Simulation summary

Compound  Symmetry  System  Functional  Result  experiment
B20 manganese monosilicide  No. 198  (001) in-plane biaxial strain of -2.4%  GGA-PBE  mean density of states in a window of roughly ±0.2 eV centred on E<sub>F</sub> 0.672 states/eV per atom; DOS spin polarization near E<sub>F</sub> -36.76 %; largest local magnetic moment (spin contribution) 0.932 Bohr magnetons  unstrained MnSi (B20, P213): ordered moment = 0.4 μB (for Mn, approximate, helical ordered state)
cesium hexafluorobismuthate  No. 148  (0001) in-plane biaxial strain of -0.5%  GGA-PBE  cell volume per atom 20.6 Å3/atom  unstrained CsBiF6 (R-3): volume = 18.78 Å³/atom (diffraction)
wurtzite-derived beta-copper gallium oxide  -  (100) in-plane biaxial strain of -1%  PET-OMat-S (machine-learned potential)  strain-induced change in total energy 1.272 meV atom⁻¹; mean in-plane stress σ<sub>∥</sub> (positive = tensile) -1.633 GPa  -
D022 VPt3  I4/mmm  -  GGA-PBEsol  cell volume per atom 14.4 Å3/atom  volume = 14.58 Å³/atom (diffraction)
HfNb<sub>3</sub>O<sub>8</sub>  No. 71  -  MACE-MPA-0 (machine-learned potential)  softest optical mode frequency at q = 0 (negative if unstable) 69.12 cm⁻¹  -
antiperovskite La<sub>3</sub>InO  -  -  MACE-MPA-0 (machine-learned potential)  shear modulus (VRH average) 37.19 GPa; Young's modulus E in the Hill approximation 94.50 GPa; c<sub>11</sub> 120.5 GPa; c<sub>12</sub> 42.63 GPa; c<sub>44</sub> 36.07 GPa; Poisson's ratio (Hill) 0.270  -
PbTi<sub>2</sub>HfS<sub>6</sub>  No. 123  -  rev-vdW-DF2  mean density of states in a window of roughly ±0.2 eV centred on E<sub>F</sub> 0.578 states/eV per atom  -
parascandolaite (potassium magnesium fluoride)  -  (001) in-plane biaxial strain of +1.2%  GGA-PBE  cell volume per atom 13.5 Å3/atom  unstrained KMgF3 (Pm-3m): volume = 12.67 Å³/atom (diffraction)